Q: What does HSE06 hybrid DFT give for zinc indate (ZnIn2O4) (Imma) (in the unit cell of ZnGa2O4)?
A: The computed band gap is 2.9 eV.

Task: estimate the PET-OMAD-S (machine-learned potential) result for Mg5Zn (P-62m).
Answer: volume 21 Å³ per atom

Task: estimate the r²SCAN+D4 result for Ba2CaO3 (C2/c).
Answer: computed band gap 3.8 eV

Q: What does DFT (PBEsol) give for Sr2ZrTiO6 (Pm)?
A: The bulk modulus is 77 GPa.

Task: estimate the DFT (PBEsol) result for sphalerite-type cadmium telluride ([001]–[110] shear strain: +2.25%).
Answer: energy relative to the unstrained cell 1.071 meV/atom and shear stress 0.446 GPa

Q: What does r2SCAN meta-GGA give for molybdenum diphosphide (MoP2) (Cmc21) (+1% (100) biaxial strain)?
A: The lowest optical phonon at the zone centre (negative if imaginary) is 212.2 cm⁻¹.

Task: estimate the HISS+SOC result for ScNi5Al4 (P4/mmm).
Answer: density of states within about 0.2 eV of the Fermi level 0.349 states/eV per atom

Q: What does MS1 give for Pd3Au (I4/mmm) (at 4 GPa)?
A: The density of states within about 0.2 eV of the Fermi level is 1.395 states/eV per atom and the mean Fermi velocity is 2.704 10⁵ m/s.

Q: What does PET-OMAD-S+D3(BJ) (machine-learned potential) give for GaCl2Br (C2/m) (at 6 GPa)?
A: The lowest optical phonon at the zone centre (negative if imaginary) is -42.48 cm⁻¹.

Task: estimate the r2SCAN meta-GGA result for ruthenium aluminide (RuAl) (R-3m).
Answer: elastic constant C33 406.3 GPa, elastic constant C44 106.8 GPa, Poisson's ratio (Hill average) 0.278, longitudinal speed of sound in a polycrystal 6.875 km/s, transverse speed of sound in a polycrystal 3.812 km/s and elastic Debye temperature 534.1 K
When RuAl (Pm-3m) is measured, the Poisson's ratio is 0.28 (polycrystal, experimental column of Table 8).

Q: What does rSCAN give for HgMg3S2Se2 (Pmm2)?
A: The volume is 25 Å³ per atom.

Q: What does DFT-LDA give for Be6Te5O (P31m)?
A: The formation energy is -0.6 eV per atom.